Relaxed structures from a DFT study of Fe on La's site in La2O3 (P-3m1)

They can include metastable forms and reference structures, such as a clean host or a free molecule. Learned potentials proposed many of the starting structures, and made any amorphous part.

A periodic cell (FeLa23O36, charge -1, atomic moments summing to 3.9 μB), relaxed in r2SCAN with forces of up to 0.11 eV/Å left:
60
Lattice="7.8705 0 -6.1266 -3.9353 6.8161 -6.1266 3.9353 6.8161 6.1266" pbc="T T T"
O 5.952 5.753 -8.358
O 1.909 5.747 -8.326
La 3.942 4.534 -7.629
La 5.922 7.919 -7.588
La 1.927 7.954 -7.589
O 3.934 9.088 -7.331
O 5.679 3.547 -6.264
O 3.964 6.513 -6.053
O 7.847 6.663 -6.093
O -0.123 6.919 -6.093
O 6.151 10.394 -6.053
La 3.935 9.083 -4.741
La 4.027 2.253 -4.627
La 5.895 5.578 -4.641
La 1.982 5.653 -4.633
La -1.995 5.77 -4.626
La -0.083 9.146 -4.638
La 7.886 9.112 -4.633
La 5.996 12.539 -4.639
Fe 7.874 2.271 -4.22
O 5.884 7.938 -4.066
O 1.969 7.974 -4.066
O 3.957 11.343 -4.068
O -0.036 4.539 -4.007
O 6.217 1.322 -3.924
O 7.88 4.18 -3.926
O 3.915 4.488 -3.915
O -2.281 8.128 -3.923
O 7.93 11.368 -3.913
O 3.973 2.194 -2.234
O -0.002 2.274 -2.193
O 1.917 5.713 -2.23
O 5.992 5.696 -2.201
O 9.756 5.688 -2.232
O -0.026 9.003 -2.198
O 7.866 9.03 -2.231
O 3.937 9.085 -2.23
O 2.026 12.523 -2.23
La 1.987 7.953 -1.574
La 5.895 7.967 -1.576
La 3.927 11.341 -1.576
La 1.956 1.159 -1.507
La -0.013 4.524 -1.508
La 3.924 4.545 -1.503
La 7.896 4.579 -1.459
La 9.862 7.952 -1.508
La 0.008 11.369 -1.5
O 2.202 3.532 -0.139
O 3.955 6.83 -0.074
O 1.974 10.2 -0.077
O 5.888 10.227 -0.076
O -0.004 13.37 -0.137
O 8.019 6.871 0.034
O 5.627 3.536 0.075
La 1.907 5.612 1.501
La 5.874 5.681 1.496
La 3.937 9.087 1.471
O 1.99 7.921 2.121
O 5.92 7.988 2.121
O 3.898 4.589 2.216

A periodic cell (FeLa23O36, charge +1, atomic moments summing to 3.8 μB), relaxed in r2SCAN with forces of up to 0.15 eV/Å left:
60
Lattice="7.8705 0 -6.1266 -3.9353 6.8161 -6.1266 3.9353 6.8161 6.1266" pbc="T T T"
O 5.912 5.79 -8.425
O 1.91 5.768 -8.275
O 3.868 9.131 -8.147
La 3.94 4.552 -7.638
La 5.879 7.914 -7.527
La 1.893 7.954 -7.475
O 7.74 13.289 -6.259
O 5.706 3.659 -6.238
O 2.049 3.407 -6.121
O 7.796 6.663 -6.071
O 3.995 6.82 -6.126
O -0.1 6.96 -6.098
O 1.924 10.206 -6.111
O 5.874 10.247 -6.137
La 3.975 2.322 -4.688
La -2.061 5.723 -4.683
La 5.93 5.62 -4.628
La 1.952 5.659 -4.583
La -0.106 9.113 -4.62
La 3.927 9.087 -4.582
La 7.901 9.066 -4.585
La 5.963 12.528 -4.597
O -2.422 8.178 -4.078
O 6.342 1.298 -4
O 7.997 4.069 -4.022
O -0.056 4.56 -4.036
O 5.9 7.94 -3.968
O 1.946 7.958 -3.985
O 3.947 11.361 -3.965
Fe 7.806 2.306 -3.854
O 3.937 4.563 -3.948
O 7.868 11.327 -3.931
O 4.032 2.2 -2.315
O 9.756 5.665 -2.293
O 0.002 2.286 -2.189
O 1.923 5.688 -2.192
O 6.06 5.675 -2.203
O -0.086 8.965 -2.187
O 7.899 9.037 -2.178
O 1.997 12.545 -2.181
O 3.932 9.084 -2.14
La 1.995 1.216 -1.52
La -0.063 4.546 -1.532
La 3.975 4.535 -1.524
La 1.95 7.936 -1.547
La 9.896 7.901 -1.51
La 5.922 7.953 -1.54
La -0.013 11.344 -1.512
La 3.904 11.373 -1.529
La 7.937 4.608 -1.36
O 2.331 3.474 -0.159
O 3.95 6.747 -0.017
O 1.906 10.247 -0.04
O 8.048 6.828 0.059
La 2.02 5.62 1.443
La 5.897 5.7 1.548
La 3.939 9.093 1.476
O 2.001 7.911 2.104
O 5.93 7.998 2.114
O 3.959 4.542 2.198

A periodic cell (FeLa23O36, charge +3, atomic moments summing to 1.9 μB), relaxed in r2SCAN with forces of up to 0.16 eV/Å left:
60
Lattice="7.8705 0 -6.1266 -3.9353 6.8161 -6.1266 3.9353 6.8161 6.1266" pbc="T T T"
O 5.9 5.871 -8.491
O 1.922 5.836 -8.32
O 3.947 9.085 -8.285
La 3.937 4.594 -7.651
La 1.872 7.945 -7.389
La 5.965 7.867 -7.373
O 5.688 3.774 -6.24
O 7.661 13.258 -6.245
O 2.067 3.457 -6.099
O 7.749 6.683 -6.075
O 4.005 6.852 -6.106
O -0.048 6.991 -6.081
O 1.967 10.139 -6.11
O 5.839 10.263 -6.105
La 3.925 2.386 -4.742
La -2.061 5.615 -4.744
La 5.867 5.643 -4.604
La -0.006 9.135 -4.609
La 5.955 12.477 -4.608
La 1.927 5.659 -4.541
La 3.937 9.09 -4.51
La 7.912 9.059 -4.538
O -2.553 8.265 -4.251
O 6.462 1.482 -4.218
O 7.897 3.88 -4.236
O -0.077 4.546 -4.025
Fe 7.872 2.269 -3.861
O 3.908 4.576 -3.921
O 5.903 7.945 -3.926
O 1.969 7.952 -3.926
O 7.864 11.316 -3.92
O 3.939 11.364 -3.929
O 4.098 2.18 -2.365
O 9.676 5.581 -2.369
O -0.001 2.275 -2.187
O 6.066 5.641 -2.191
O -0.113 8.962 -2.196
O 1.903 5.671 -2.134
O 7.914 9.038 -2.132
O 3.938 9.092 -2.064
O 1.991 12.561 -2.136
La 2.016 1.244 -1.54
La -0.116 4.537 -1.54
La 3.976 4.52 -1.526
La 1.946 7.927 -1.518
La 5.939 7.946 -1.515
La 9.904 7.853 -1.541
La -0.041 11.334 -1.53
La 3.925 11.399 -1.52
La 7.915 4.631 -1.256
O 2.391 3.414 -0.114
O 3.93 6.707 0.024
O 8.047 6.771 0.044
O 1.877 10.284 0.023
La 2.072 5.633 1.382
La 3.934 9.092 1.466
La 5.906 5.731 1.586
O 2.007 7.886 2.102
O 5.938 8.021 2.101
O 3.98 4.552 2.201

A periodic cell (FeLa23O36, charge -3, atomic moments summing to 2.2 μB), relaxed in r2SCAN with forces of up to 0.12 eV/Å left:
60
Lattice="7.8705 0 -6.1266 -3.9353 6.8161 -6.1266 3.9353 6.8161 6.1266" pbc="T T T"
O 1.934 5.617 -8.339
O 5.941 5.715 -8.302
La 3.958 4.525 -7.655
La 1.882 7.878 -7.695
La 5.946 7.993 -7.67
O 3.858 9.028 -7.602
O 5.619 3.479 -6.283
O -0.068 6.748 -6.154
O 3.883 6.545 -6.055
O 6.13 10.256 -6.094
La 3.917 9.053 -4.813
La 5.855 5.576 -4.669
La 1.949 5.657 -4.668
La 7.891 9.059 -4.66
La 5.997 12.503 -4.656
La 3.96 2.221 -4.602
La -1.966 5.718 -4.618
La -0.079 9.186 -4.639
O 5.879 7.913 -4.124
O 1.954 7.967 -4.116
O 3.978 11.328 -4.133
O 7.793 4.389 -3.958
O -2.069 7.978 -4.011
O 7.937 11.336 -3.952
O 5.831 1.065 -3.917
O -0.023 4.508 -3.935
O 3.891 4.481 -3.935
Fe 8.602 2.668 -3.691
O 1.937 5.717 -2.268
O 7.842 9.04 -2.262
O 3.938 9.071 -2.34
O 5.906 5.698 -2.247
O 0.091 9.029 -2.216
O 2.024 12.473 -2.241
O 3.894 2.222 -2.142
O -0.009 2.268 -2.118
O 9.767 5.767 -2.123
La 2.019 7.939 -1.576
La 5.886 7.945 -1.591
La 3.918 11.295 -1.588
La -0.053 11.355 -1.554
La 0.031 4.531 -1.46
La 3.909 4.537 -1.511
La 7.86 4.548 -1.524
La 1.91 1.091 -1.446
La 9.829 8.002 -1.447
O 2.126 3.625 -0.169
O 0.067 13.335 -0.152
O 3.98 6.903 -0.107
O 2.062 10.136 -0.05
O 5.804 10.168 -0.057
O 0.09 6.728 0.012
O 7.808 6.908 -0.035
O 5.694 3.565 0.05
La 5.916 5.692 1.462
La 3.929 9.071 1.507
La 1.886 5.59 1.559
O 3.948 4.642 2.168
O 1.99 7.934 2.192
O 5.878 7.958 2.215

A periodic cell (FeLa23O36, charge -2, atomic moments summing to 3.1 μB), relaxed in r2SCAN with forces of up to 0.21 eV/Å left:
60
Lattice="7.8705 0 -6.1266 -3.9353 6.8161 -6.1266 3.9353 6.8161 6.1266" pbc="T T T"
O 1.952 5.642 -8.298
O 5.934 5.743 -8.339
O 3.885 9.049 -7.961
La 3.969 4.526 -7.655
La 1.909 7.917 -7.728
La 5.921 7.974 -7.643
O 5.665 3.554 -6.298
O 3.948 6.665 -6.06
O -0.064 6.795 -6.111
O 6.019 10.197 -6.142
La 3.928 9.044 -4.716
La 3.94 2.241 -4.604
La 5.864 5.592 -4.644
La -1.977 5.712 -4.627
La 1.943 5.666 -4.645
La 7.887 9.051 -4.619
La -0.037 9.158 -4.637
La 5.972 12.507 -4.628
O 1.959 7.959 -4.051
O 3.978 11.319 -4.053
Fe 8.603 2.69 -3.998
O 7.84 4.39 -3.979
O 3.89 4.508 -3.955
O 5.893 7.916 -4.035
O -2.091 8.015 -4.027
O 7.918 11.324 -3.958
O 5.761 1.041 -3.946
O -0.031 4.517 -3.949
O 3.932 9.06 -2.278
O 3.896 2.247 -2.154
O 1.921 5.707 -2.239
O 5.929 5.667 -2.223
O 9.772 5.715 -2.155
O 0.034 9.019 -2.207
O 7.854 9.033 -2.204
O 2.032 12.488 -2.204
O -0.015 2.26 -2.127
La 1.988 7.933 -1.558
La 5.891 7.925 -1.56
La 3.938 11.307 -1.56
La 1.925 1.119 -1.454
La 0.001 4.52 -1.466
La 3.9 4.546 -1.529
La 7.857 4.545 -1.501
La -0.014 11.356 -1.541
La 9.843 7.964 -1.443
O 2.143 3.593 -0.16
O 0.02 13.323 -0.161
O 3.94 6.844 -0.068
O 5.789 3.504 0.046
O 0.026 6.751 0.021
O 7.809 6.823 -0.036
O 2.017 10.157 -0.038
O 5.813 10.177 -0.027
La 1.941 5.622 1.538
La 5.934 5.68 1.502
La 3.931 9.078 1.514
O 3.967 4.607 2.173
O 1.984 7.935 2.198
O 5.881 7.954 2.198

A periodic cell (FeLa23O36, atomic moments summing to 4.8 μB), relaxed in r2SCAN with forces of up to 0.17 eV/Å left:
60
Lattice="7.8705 0 -6.1266 -3.9353 6.8161 -6.1266 3.9353 6.8161 6.1266" pbc="T T T"
O 5.934 5.756 -8.379
O 1.904 5.768 -8.305
O 3.936 9.088 -8.049
La 3.937 4.552 -7.637
La 5.923 7.898 -7.542
La 1.912 7.963 -7.543
O 5.673 3.611 -6.275
O 3.969 6.742 -6.113
O 7.824 6.656 -6.082
O -0.11 6.931 -6.085
O 5.953 10.284 -6.116
La 4.017 2.287 -4.643
La 5.923 5.591 -4.607
La -2.017 5.745 -4.641
La 1.962 5.66 -4.597
La -0.087 9.113 -4.612
La 3.935 9.083 -4.628
La 7.888 9.088 -4.599
La 5.97 12.557 -4.61
O 6.224 1.333 -3.981
O 7.886 4.17 -3.981
O -0.04 4.547 -4.007
O 5.898 7.932 -4.01
O 1.956 7.963 -4.011
O -2.299 8.131 -3.981
O 3.953 11.36 -4.015
Fe 7.871 2.274 -3.86
O 3.926 4.535 -3.942
O 7.886 11.354 -3.942
O 3.986 2.207 -2.255
O 9.76 5.67 -2.251
O 0 2.272 -2.177
O 1.927 5.699 -2.207
O 6.015 5.689 -2.175
O -0.044 8.989 -2.177
O 7.877 9.045 -2.209
O 3.937 9.084 -2.208
O 2.008 12.527 -2.21
La 5.913 7.962 -1.551
La 3.923 11.357 -1.556
La 1.97 1.176 -1.509
La -0.029 4.527 -1.515
La 3.941 4.538 -1.512
La 1.974 7.941 -1.549
La 9.868 7.935 -1.511
La -0.004 11.359 -1.512
La 7.912 4.588 -1.413
O 2.26 3.513 -0.146
O 3.949 6.808 -0.051
O 1.954 10.223 -0.051
O 5.906 10.235 -0.051
O -0.051 13.331 -0.144
O 5.82 3.412 0.011
O 8.032 6.857 0.045
La 1.944 5.605 1.486
La 5.893 5.693 1.527
La 3.933 9.087 1.492
O 1.983 7.915 2.121
O 5.927 7.985 2.12
O 3.936 4.556 2.185

A periodic cell (FeLa23O36, charge +2, atomic moments summing to 2.8 μB), relaxed in r2SCAN with forces of up to 0.21 eV/Å left:
60
Lattice="7.8705 0 -6.1266 -3.9353 6.8161 -6.1266 3.9353 6.8161 6.1266" pbc="T T T"
O 5.913 5.804 -8.461
O 1.912 5.804 -8.304
O 3.934 9.133 -8.225
La 3.94 4.568 -7.643
La 5.93 7.865 -7.45
La 1.891 7.95 -7.447
O 7.702 13.253 -6.264
O 5.7 3.716 -6.238
O 2.074 3.434 -6.113
O 7.758 6.687 -6.087
O 3.993 6.855 -6.137
O -0.073 6.987 -6.094
O 1.944 10.145 -6.114
O 5.853 10.248 -6.127
La 3.969 2.36 -4.72
La -2.07 5.649 -4.719
La 5.908 5.627 -4.6
La 1.94 5.661 -4.566
La -0.054 9.117 -4.627
La 3.934 9.091 -4.551
La 7.902 9.059 -4.566
La 5.971 12.509 -4.611
O 6.463 1.379 -4.093
O -2.559 8.157 -4.106
O 7.891 4.057 -4.029
O -0.062 4.55 -4.042
O 1.959 7.954 -3.954
O 3.941 11.367 -3.957
O 3.923 4.577 -3.929
O 5.898 7.94 -3.939
O 7.863 11.314 -3.924
Fe 7.869 2.331 -3.83
O 4.07 2.189 -2.35
O 9.73 5.635 -2.332
O 0.01 2.278 -2.199
O 1.907 5.676 -2.163
O 6.038 5.674 -2.16
O -0.107 8.95 -2.212
O 7.912 9.035 -2.157
O 1.997 12.546 -2.174
O 3.933 9.094 -2.1
La 2.012 1.222 -1.544
La -0.091 4.532 -1.536
La 3.961 4.524 -1.516
La 1.945 7.931 -1.534
La 9.915 7.881 -1.521
La 5.932 7.965 -1.517
La -0.027 11.329 -1.531
La 3.918 11.389 -1.532
La 7.931 4.652 -1.316
O 2.344 3.418 -0.129
O 3.914 6.728 0.011
O 1.88 10.262 -0.011
O 8.07 6.815 0.052
La 2.03 5.631 1.415
La 3.941 9.088 1.466
La 5.897 5.716 1.555
O 2.003 7.901 2.1
O 5.943 8.008 2.092
O 3.963 4.542 2.183

A periodic cell (FeLa23O36, charge +3, atomic moments summing to 1.9 μB), relaxed in r2SCAN with forces of up to 0.28 eV/Å left:
60
Lattice="7.8705 0 -6.1266 -3.9353 6.8161 -6.1266 3.9353 6.8161 6.1266" pbc="T T T"
O 3.947 9.192 -8.693
O 5.937 5.776 -8.401
O 1.96 5.801 -8.309
La 3.928 4.595 -7.708
La 5.803 8.007 -7.673
La 1.995 8.068 -7.613
O 5.671 3.652 -6.274
O 4.048 6.97 -6.169
O 2.122 10.176 -6.189
O 5.79 10.193 -6.193
O 2.092 3.452 -6.141
O 0.038 6.964 -6.048
O 7.934 6.529 -5.911
O 7.831 0.411 -5.72
O 7.827 3.142 -5.218
La 3.939 2.388 -4.661
La -1.936 5.667 -4.661
La 5.889 5.753 -4.708
La 1.967 5.73 -4.602
La 0.028 9.097 -4.615
La 7.942 9.055 -4.617
La 5.867 12.539 -4.568
La 3.97 9.114 -4.53
Fe 7.856 1.689 -4.36
O 6.121 1.298 -4.056
O -2.212 8.098 -4.093
O 7.845 11.381 -4.052
O 0.01 4.563 -4.024
O 3.958 4.63 -3.978
O 2.009 7.998 -3.902
O 5.947 7.981 -3.943
O 3.935 11.405 -3.858
O 4.03 2.3 -2.261
O 6.13 5.654 -2.326
O 0.026 2.298 -2.185
O 9.835 5.648 -2.212
O 1.978 5.705 -2.179
O 7.949 9.099 -2.204
O -0.035 8.995 -2.122
O 3.998 9.092 -2.053
O 1.92 12.61 -1.971
La 4.034 4.603 -1.567
La 0.013 4.564 -1.496
La 2.018 7.948 -1.504
La 6.005 7.951 -1.535
La 9.889 7.977 -1.535
La 0.012 11.252 -1.5
La 3.94 11.399 -1.454
La 2.04 1.301 -1.448
La 7.92 4.568 -1.307
O 2.413 3.557 -0.085
O 7.94 6.765 0.021
O 1.935 10.236 -0.013
O 3.987 6.69 0.086
La 2.139 5.667 1.445
La 3.988 9.106 1.502
La 5.916 5.762 1.639
O 2.042 7.929 2.139
O 5.961 8.02 2.189
O 4.049 4.501 2.287

A periodic cell (FeLa23O36, charge +1, atomic moments summing to 3.8 μB), relaxed in r2SCAN with forces of up to 0.15 eV/Å left:
60
Lattice="7.8705 0 -6.1266 -3.9353 6.8161 -6.1266 3.9353 6.8161 6.1266" pbc="T T T"
O 3.846 9.143 -8.584
O 1.99 5.727 -8.298
O 5.933 5.588 -8.139
La 5.838 7.949 -7.741
La 3.875 4.563 -7.633
La 1.958 7.974 -7.549
O 0.048 6.857 -6.161
O 3.948 6.973 -6.193
O 5.787 10.23 -6.198
O 7.778 13.321 -6.246
O 2.016 3.401 -6.131
O 6.333 3.152 -5.702
La 3.908 2.248 -4.652
La 5.987 5.769 -4.666
La -1.987 5.659 -4.585
La 1.978 5.7 -4.619
La 7.987 9.047 -4.576
La -0.07 9.057 -4.599
La 3.973 9.114 -4.602
La 5.954 12.502 -4.622
Fe 7.257 2.617 -4.21
O 4.027 4.558 -4.126
O 6.094 1.242 -4
O 7.895 4.302 -4.042
O 0.026 4.557 -3.954
O -1.977 7.874 -3.979
O 1.973 7.983 -3.978
O 5.98 7.991 -3.945
O 7.867 11.311 -3.891
O 3.976 11.371 -3.921
O 3.983 2.24 -2.273
O 9.821 5.634 -2.269
O 6.022 5.718 -2.276
O 0.056 2.27 -2.154
O 2.033 5.694 -2.239
O 2.012 12.514 -2.152
O -0.022 8.998 -2.137
O 3.978 9.08 -2.137
O 8.004 9.093 -2.035
La 4.016 4.538 -1.567
La 0.15 4.51 -1.465
La 7.915 4.55 -1.465
La 9.978 7.842 -1.459
La 1.999 7.948 -1.528
La 5.96 7.96 -1.511
La 0.017 11.33 -1.513
La 3.945 11.371 -1.497
La 2.006 1.151 -1.45
O 2.254 3.552 -0.182
O 6.022 3.4 -0.111
O 3.998 6.75 0.001
O 1.973 10.181 0.033
O 0.094 6.727 0.111
O 7.968 6.778 0.056
La 2.059 5.633 1.46
La 5.934 5.676 1.543
La 3.964 9.093 1.515
O 4.008 4.502 2.185
O 2.047 7.916 2.189
O 5.931 7.952 2.173

A periodic cell (FeLa23O36, charge -1, atomic moments summing to 3.9 μB), relaxed in r2SCAN with forces of up to 0.10 eV/Å left:
60
Lattice="7.8705 0 -6.1266 -3.9353 6.8161 -6.1266 3.9353 6.8161 6.1266" pbc="T T T"
O 1.914 5.685 -8.386
O 5.993 5.705 -8.318
La 3.955 4.538 -7.657
La 2.008 7.904 -7.638
La 5.953 7.923 -7.617
O 3.971 9.101 -7.577
O 5.687 3.485 -6.33
O 3.867 6.591 -6.13
O -3.857 6.838 -6.06
O -0.03 6.797 -6.102
O 6.135 10.345 -6.051
La 3.895 9.064 -4.761
La 5.914 12.418 -4.65
Fe 7.925 1.281 -4.585
La 4.04 2.236 -4.648
La -1.877 5.626 -4.589
La 1.999 5.643 -4.628
La 5.928 5.593 -4.63
La -0.034 9.137 -4.648
La 7.872 9.078 -4.643
O 5.858 7.921 -4.087
O 3.922 11.311 -4.053
O 6.146 1.217 -4.002
O 3.944 4.48 -3.951
O 1.961 7.949 -4.031
O -2.109 8.029 -3.961
O 7.942 11.351 -3.958
O 0.04 4.489 -3.918
O 7.911 4.617 -3.914
O 3.925 9.075 -2.259
O 0.037 2.244 -2.167
O 4.041 2.184 -2.249
O 1.966 5.698 -2.192
O 5.934 5.699 -2.176
O 7.831 9.035 -2.239
O 0.002 9.079 -2.193
O 1.994 12.517 -2.202
O 9.895 5.729 -2.122
La 7.912 4.592 -1.578
La 1.983 7.935 -1.555
La 5.868 7.963 -1.576
La 3.933 11.328 -1.562
La 2.027 1.175 -1.508
La 3.946 4.503 -1.522
La 9.839 8.026 -1.497
La 0.039 11.358 -1.506
La 0.047 4.481 -1.441
O 2.221 3.443 -0.211
O 5.856 10.221 -0.076
O 0.036 6.809 -0.026
O 7.966 6.85 0.031
O 3.974 6.874 -0.024
O 2.024 10.244 -0.034
O 5.699 3.472 0.094
La 1.955 5.674 1.532
La 5.892 5.677 1.48
La 3.977 9.054 1.498
O 5.96 7.971 2.145
O 3.924 4.571 2.213
O 1.991 7.954 2.167

A periodic cell (FeLa23O36, charge -2, atomic moments summing to 3.1 μB), relaxed in r2SCAN with forces of up to 0.20 eV/Å left:
60
Lattice="7.8705 0 -6.1266 -3.9353 6.8161 -6.1266 3.9353 6.8161 6.1266" pbc="T T T"
O 1.914 5.614 -8.304
O 5.897 5.759 -8.324
La 1.84 7.859 -7.651
La 5.895 8.004 -7.692
La 3.927 4.511 -7.632
O 3.82 9.014 -7.366
O 5.655 3.52 -6.295
O -0.059 6.758 -6.114
O 6.116 10.231 -6.118
O 3.892 6.478 -5.995
La 3.921 9.028 -4.766
La 3.925 2.215 -4.561
La 1.933 5.626 -4.623
La 5.806 5.578 -4.645
La -2.003 5.698 -4.616
La 7.846 9.056 -4.628
La -0.004 9.172 -4.642
La 5.949 12.504 -4.62
Fe 8.691 2.765 -4.269
O 1.961 7.939 -4.061
O -2.128 8.014 -4.05
O 3.958 11.292 -4.073
O 7.81 4.387 -3.992
O 5.855 7.895 -4.035
O 5.785 1.062 -3.867
O -0.073 4.512 -3.91
O 3.873 4.456 -3.879
O 7.901 11.333 -3.933
O 5.891 5.644 -2.2
O 1.89 5.68 -2.192
O 9.733 5.718 -2.154
O 0.019 9.024 -2.241
O 3.916 9.037 -2.242
O 7.807 9.019 -2.197
O 2.015 12.47 -2.197
O 3.846 2.225 -2.086
O -0.031 2.269 -2.101
La 3.907 11.278 -1.551
La 3.867 4.529 -1.471
La 7.844 4.515 -1.536
La 1.962 7.929 -1.548
La 5.866 7.912 -1.546
La -0.044 11.352 -1.512
La 1.872 1.08 -1.424
La -0.061 4.527 -1.434
La 9.813 7.979 -1.422
O 0.004 13.35 -0.151
O 2.025 3.538 0.01
O 0.015 6.797 0.012
O 3.888 6.832 -0.025
O 7.813 6.827 -0.005
O 1.989 10.157 -0.031
O 5.792 10.167 0.007
O 5.627 3.567 0.109
La 1.949 5.69 1.55
La 5.907 5.668 1.504
La 3.91 9.084 1.538
O 3.919 4.625 2.22
O 5.857 7.947 2.223
O 1.962 7.96 2.229

A periodic cell (FeLa23O36, charge -3, atomic moments summing to 2.2 μB), relaxed in r2SCAN with forces of up to 0.17 eV/Å left:
60
Lattice="7.8705 0 -6.1266 -3.9353 6.8161 -6.1266 3.9353 6.8161 6.1266" pbc="T T T"
Fe 3.927 7.899 -10.386
O 1.883 5.63 -8.326
O 5.995 5.713 -8.243
La 3.952 4.564 -7.655
La 2.018 7.895 -7.721
La 5.834 7.975 -7.704
O 3.891 9.219 -7.304
O 5.63 3.496 -6.269
O 3.837 6.583 -6.106
O -0.053 6.784 -6.117
O 6.187 10.311 -6.021
La 3.905 9.098 -4.765
La 3.957 2.249 -4.608
La 5.865 5.593 -4.63
La -1.994 5.716 -4.566
La 1.931 5.683 -4.642
La 7.849 9.03 -4.628
La -0.054 9.177 -4.637
La 6.021 12.456 -4.624
O 5.829 7.915 -4.065
O 1.945 7.991 -4.055
O 3.912 11.337 -4.053
O 5.968 1.218 -4.006
O -2.06 8.09 -3.97
O -0.004 4.502 -3.895
O 3.875 4.492 -3.941
O 7.959 11.238 -3.91
O 7.838 4.649 -3.84
O 3.963 2.214 -2.172
O 1.927 5.732 -2.223
O 5.84 5.729 -2.191
O 7.811 9.018 -2.189
O -0.021 9.065 -2.199
O 3.897 9.086 -2.25
O 1.989 12.522 -2.176
O 0.005 2.258 -2.078
O 9.817 5.739 -2.051
La 3.89 4.539 -1.501
La 7.819 4.682 -1.498
La 1.945 7.964 -1.546
La 5.839 7.98 -1.537
La 3.899 11.326 -1.538
La 1.977 1.139 -1.434
La 0.033 4.524 -1.426
La 9.816 8.03 -1.413
La 0 11.368 -1.446
O 2.159 3.595 -0.13
O 1.998 10.158 -0.053
O 0.08 6.786 0.025
O 3.927 6.899 0.005
O 7.792 6.873 -0.018
O 5.788 10.187 -0.023
O 0.069 13.437 0.004
O 5.6 3.634 0.13
La 5.858 5.692 1.522
La 3.921 9.079 1.548
La 1.906 5.657 1.584
O 5.887 7.989 2.23
O 3.881 4.599 2.281
O 1.984 7.947 2.254

A periodic cell (FeLa23O36, charge -3, atomic moments summing to 2.4 μB), relaxed in r2SCAN with forces of up to 0.11 eV/Å left:
60
Lattice="7.8705 0 -6.1266 -3.9353 6.8161 -6.1266 3.9353 6.8161 6.1266" pbc="T T T"
O 1.985 5.619 -8.365
O 5.958 5.802 -8.396
La 5.82 8.08 -7.813
La 4.005 4.542 -7.685
La 1.906 7.879 -7.726
O 3.794 9.099 -7.18
O 5.71 3.55 -6.325
O 0.068 6.715 -6.221
O 3.954 6.473 -6.059
O 6.171 10.261 -6.102
La 3.985 9.068 -4.76
La 5.887 5.581 -4.683
La -1.946 5.69 -4.675
La 1.984 5.672 -4.688
La 7.899 9.05 -4.672
La 0.017 9.244 -4.665
La 6.014 12.512 -4.658
La 3.935 2.251 -4.597
O -1.979 7.999 -4.277
O 5.913 7.915 -4.071
O 1.995 7.997 -4.112
O 3.99 11.348 -4.097
Fe 8.632 2.599 -4.04
O -0.008 4.513 -3.972
O 7.969 11.326 -3.985
O 5.757 1.058 -3.941
O 7.792 4.256 -3.878
O 3.913 4.488 -3.929
O 5.937 5.707 -2.264
O 1.932 5.757 -2.286
O 7.877 9.045 -2.251
O 3.953 9.078 -2.258
O 0.058 9.017 -2.225
O 2.042 12.506 -2.178
O 3.905 2.248 -2.109
O 0.009 2.28 -2.12
O 9.734 5.739 -2.122
La 5.92 7.949 -1.571
La 2.017 7.962 -1.582
La 3.963 11.332 -1.575
La 0.02 4.563 -1.491
La 3.909 4.588 -1.513
La 7.828 4.564 -1.472
La -0.034 11.366 -1.522
La 1.927 1.132 -1.408
La 9.856 7.998 -1.447
O 2.118 3.68 -0.155
O 0.013 13.368 -0.167
O 3.984 6.897 -0.083
O 7.784 6.887 -0.047
O 2.033 10.147 -0.045
O 5.854 10.178 -0.035
O 5.608 3.718 0.083
O 0.098 6.628 0.096
La 5.919 5.719 1.506
La 3.94 9.073 1.503
La 1.892 5.597 1.567
O 3.947 4.673 2.235
O 2.01 7.928 2.199
O 5.888 7.99 2.242

A periodic cell (FeLa23O36, charge -3, atomic moments summing to 3.5 μB), relaxed in r2SCAN with forces of up to 0.15 eV/Å left:
60
Lattice="7.8705 0 -6.1266 -3.9353 6.8161 -6.1266 3.9353 6.8161 6.1266" pbc="T T T"
O 6.053 5.76 -8.355
O 1.908 5.56 -8.323
La 5.823 8.008 -7.784
La 4.009 4.591 -7.698
La 1.949 7.839 -7.741
O 3.829 9.13 -7.289
O 5.694 3.55 -6.311
O 0.013 6.724 -6.159
O 6.164 10.264 -6.116
O 3.963 6.512 -6.044
La 3.982 9.073 -4.79
La 5.867 5.594 -4.684
La 1.962 5.656 -4.681
La 7.888 9.046 -4.669
La 0.066 9.217 -4.683
La 3.918 2.261 -4.602
La -1.973 5.735 -4.627
La 6.045 12.519 -4.617
Fe 8.729 2.78 -4.303
O -2.016 8.073 -4.194
O 5.898 7.913 -4.064
O 2.006 7.971 -4.11
O 3.985 11.327 -4.098
O 7.851 4.376 -3.97
O -0.015 4.513 -3.958
O 7.99 11.282 -3.983
O 5.71 1.059 -3.944
O 3.906 4.492 -3.921
O 5.919 5.686 -2.252
O 0.031 9.021 -2.27
O 3.941 9.048 -2.268
O 1.939 5.711 -2.249
O 9.767 5.746 -2.159
O 7.85 9.046 -2.225
O 2.033 12.492 -2.191
O 0.021 2.269 -2.1
O 3.893 2.255 -2.093
La 1.985 7.951 -1.588
La 5.91 7.952 -1.573
La 3.924 11.291 -1.558
La 0.02 4.537 -1.462
La 3.917 4.559 -1.507
La 7.86 4.59 -1.507
La -0.026 11.354 -1.513
La 1.942 1.093 -1.428
La 9.842 8.01 -1.43
O 0.024 13.348 -0.157
O 7.779 6.862 -0.079
O 2.017 10.123 -0.08
O 2.088 3.612 -0.027
O 3.922 6.856 -0.038
O 5.813 10.159 0.007
O 5.637 3.682 0.095
O 0.1 6.739 0.057
La 1.982 5.706 1.538
La 5.937 5.699 1.501
La 3.944 9.093 1.517
O 3.953 4.645 2.228
O 2.009 7.975 2.229
O 5.885 7.971 2.232
